[WC] ordered Mg₀.₅Zn₀.₅O (P4/mmm), under 10 GPa: calculated minimum vertical band gap = 3.353 eV [measured: Mg0.5Zn0.5O (alloy, P63mc): band gap = 4.5 eV (film)]
[MACE-MPA-0+D3(BJ) (machine-learned potential)] thortveitite (scandium disilicate) (C2/m), -0.5% uniaxial strain parallel to [001]: strain-induced change in total energy = 0.148 meV/atom, axial stress under uniaxial loading (tensile positive) = -0.815 GPa